Ni3P2Pt3 [P-4m2]
functional: PBEsol
cell volume per atom: 12.7 Å^3/atom

MgCuO2 [P3m1]
functional: PBEsol
cell volume per atom: 11.5 Å^3/atom

Co2CuGaO4 [C2/m], biaxial ε_∥ = +1.6%, (100) plane
functional: LDA
density of states within about 0.2 eV of the Fermi energy: 0.301 states/eV per atom
energy relative to the unstrained structure: 4.331 meV atom⁻¹
half-trace of the in-plane stress tensor (compression negative): 4.675 GPa

Ga2SSe, atomically thin sheet
functional: PET-OMAD-S (machine-learned potential)
remark: without LO-TO splitting
highest phonon wavenumber at q = 0 (without LO–TO splitting): 332 cm^-1

Ba2O6PbZr [Fm-3m], pressure: 5 GPa
functional: PBEsol
calculated bandgap energy: 2.39 eV

monoclinic zirconia [P21/c], pressure: 12 GPa
functional: HSE06@PBE
calculated bandgap energy: 6.16 eV
experimental value: ZrO2 (P21/c) at ambient pressure: band gap = 5.5 eV

SiGe [R-3m], +1% biaxial strain in the (0001) plane, other dimensions held
functional: Tersoff (force field)
energy relative to the unstrained structure: 2.833 meV atom⁻¹
half-trace of the in-plane stress tensor (compression negative): 2.088 GPa

As3In8P5 [Pm]
functional: SevenNet-0+D3(BJ) (machine-learned potential)
arithmetic mean of the Voigt and Reuss shear moduli: 23.60 GPa
VRH-averaged elastic modulus E: 62.47 GPa

AuCdPdPt [P2/m]
functional: SCAN
density of states within about 0.2 eV of the Fermi energy: 0.468 states/eV per atom
Fermi velocity averaged over the Fermi surface: 6.121 10⁵ m/s

N3Ti2Zr [Immm]
functional: WC
calculated bandgap energy: 0.00 eV

AsPSiZn [R3m]
functional: PET-MAD-S 1.6 (machine-learned potential)
lowest zone-center optical phonon frequency (negative if imaginary): 78.65 cm^-1

zirconium germanate (ZrGeO4) [Pmn21], biaxial ε_∥ = -1.5%, (100) plane
functional: PBE
cell volume per atom: 11.2 Å^3/atom
experimental value: unstrained ZrGeO4 (I41/a): volume = 10.41 Å³/atom (diffraction)

Ga3InSe4 [Cm], biaxial ε_∥ = -0.8%, (100) plane
functional: r2SCAN+D3(BJ)
effective mass of electrons: 0.14 m0

ZrTa2C3 [C2/m]
functional: PBEsol
cell parameter a: 16.59 Å
b-axis lattice constant: 3.190 Å
c lattice constant: 5.524 Å
crystal density: 11.78 g/cm^3
average nearest-neighbor distance: 2.238 Å

Se7TeW4 [P3m1], biaxial ε_∥ = -1.2%, (0001) plane
functional: PBE+D3(BJ)
remark: without LO-TO splitting
highest phonon wavenumber at q = 0 (without LO–TO splitting): 306 cm^-1

Co5Pd [Cm], no spin
functional: LDA
density of states within about 0.2 eV of the Fermi energy: 2.900 states/eV per atom

GeLi8O6 [R-3]
functional: PBEsol
calculated E_g (direct): 4.241 eV

Co3NiSi8 [C2/m]
functional: PBE
cell parameter a: 12.61 Å
b-axis lattice constant: 3.794 Å
c lattice constant: 6.569 Å
crystal density: 4.939 g/cm^3
average nearest-neighbor distance: 2.313 Å
lattice angle β of the conventional cell: 100.1 °

B8CrMn [C2/m], biaxial ε_∥ = +1.5%, (001) plane
functional: PBEsol
net magnetization: 0.05 μ_B/atom

germanium dioxide (GeO2) [Pa-3], pressure: 12 GPa
functional: PBE0@PBE
calculated E_g (direct): 4.124 eV
experimental value: GeO2 (rutile, P42/mnm) at ambient pressure: band gap = 4.6 eV

Na2O [Pn-3m]
functional: r2SCAN
cell volume per atom: 20.7 Å^3/atom
experimental value: Na2O (Fm-3m): volume = 14.25 Å³/atom (diffraction)

Mg7O8Zn [P2/m], biaxial ε_∥ = +3%, (010) plane
functional: PBE
maximum distance from O to its first-shell neighbors: 2.225 Å
lattice strain Δd/d_0 of the (010) planes: -1.204 %

O8Ru3Ti [C2/m]
functional: r2SCAN
cell volume per atom: 10.5 Å^3/atom

tungsten (W) [Im-3m]
functional: AM05
elastic modulus C44: 158.1 GPa
ν_VRH: 0.292
longitudinal sound speed in the polycrystalline material: 5.337 km/s
transverse acoustic velocity v_T in polycrystalline form: 2.890 km/s
Debye temperature from elastic constants: 383.3 K
experimental value: C44 = 160 GPa (bcc), Poisson's ratio = 0.28 (polycrystal, 295 K), longitudinal speed of sound = 5221 m/s (293 K), transverse speed of sound = 2890 m/s, or 2.89 km/s (298 K, annealed), Debye temperature = 315 K (calorimetric, fit at T near theta/2)

Cd6Se5Te [R3]
functional: bond-order (force field)
remark: without LO-TO splitting
highest phonon wavenumber at q = 0 (without LO–TO splitting): 225 cm^-1

C2PbSi [Pmm2], pressure: 2 GPa
functional: LDA
cell volume per atom: 14.4 Å^3/atom

BiBrInP, atomically thin sheet, isotropic in-plane strain of +4%
functional: LDA
lowest zone-center optical phonon frequency (negative if imaginary): 59.31 cm^-1

Mg2SSe3Zn2 [Pm], cell parameters taken from Cd2Zn2SSe3
functional: HSE06@PBE
calculated bandgap energy: 2.57 eV

InN3Sc2 [I4/mmm]
functional: SevenNet-l3i5 (machine-learned potential)
elastic modulus C44: 106.8 GPa
ν_VRH: 0.256
longitudinal sound speed in the polycrystalline material: 7.622 km/s
transverse acoustic velocity v_T in polycrystalline form: 4.366 km/s
Debye temperature from elastic constants: 630.3 K

In2GaAlO6 [R3], at 6 GPa
functional: PBE+D3
effective mass of electrons: 0.23 m0

famatinite-type AsCu3Se4, pressure: 3 GPa
functional: WC
density of states within about 0.2 eV of the Fermi energy: 0.264 states/eV per atom

AlCuPt [Imma]
functional: EAM (force field)
remark: doubtful: it relaxed to a cell whose proportions differ from the given one's by over 8%
lowest zone-center optical phonon frequency (negative if imaginary): -47.55 cm^-1